First-principles data

PBEsol gives SrCuZnGe2 [I-4m2] (-0.75% biaxial strain in the (001) plane) an a of 4.184 Å, a lattice parameter c of 10.52 Å, a ρ of 6.522 g/cm3, a mean NN distance of 2.642 Å, a shortest Cu–neighbor distance in the first coordination shell of 2.498 Å and a maximum first-shell bond length around copper of 2.498 Å.

PBE predicts that orthorhombic ordered Hf0.5Ti0.5Si [Cmmm, no. 65] has an a of 3.779 Å, a b of 4.517 Å, a lattice parameter c of 7.592 Å, a ρ of 7.240 g/cm3 and a mean NN distance of 2.644 Å.

r2SCAN predicts that Zn2Cd4SeTe5 [Pmm2] has an a of 4.472 Å, a b of 4.474 Å, a lattice parameter c of 19.10 Å, a ρ of 5.637 g/cm3, a mean NN distance of 2.710 Å and a shortest Cd–neighbor distance in the first coordination shell of 2.681 Å.

PBEsol gives orthorhombic NaSi2N3 [Cmc21, no. 36] an a of 9.493 Å, a b of 5.503 Å, a lattice parameter c of 4.882 Å, a ρ of 3.156 g/cm3, a mean NN distance of 1.831 Å and a shortest Si–neighbor distance in the first coordination shell of 1.683 Å. In the lab, NaSi2N3 (Cmc21) shows a = 9.468, b = 5.502, c = 4.878 Å (293 K, diffraction, on the paper's own axes).

PBEsol gives monoclinic GeSi2N4 [Pm, no. 6] (-1.6% uniaxial strain along [001]) an a of 7.772 Å, a b of 2.973 Å, a lattice parameter c of 7.642 Å, a ρ of 3.983 g/cm3, a mean NN distance of 1.751 Å and a shortest Ge–neighbor distance in the first coordination shell of 1.796 Å.

PBEsol predicts that orthorhombic FeCoNi2 intermetallic [Pmm2, no. 25] (-2.4% biaxial strain in the (100) plane) has an a of 3.572 Å, a b of 3.423 Å, a lattice parameter c of 10.15 Å, a ρ of 9.314 g/cm3, a mean NN distance of 2.399 Å and a shortest Ni–neighbor distance in the first coordination shell of 2.392 Å.

PBEsol predicts that γ-TiCu has an a of 3.077 Å, a lattice parameter c of 5.842 Å, a ρ of 6.691 g/cm3 and a mean NN distance of 2.565 Å. In the lab, it shows a = 3.108, c = 5.887 Å (diffraction). In the lab, TiCu (amorphous) shows a density of 6.25 g/cm³.

PBEsol predicts that Hg5SSe4 [R3m] has an a of 4.308 Å, a lattice parameter c of 52.81 Å, a ρ of 7.927 g/cm3 and a mean NN distance of 2.626 Å.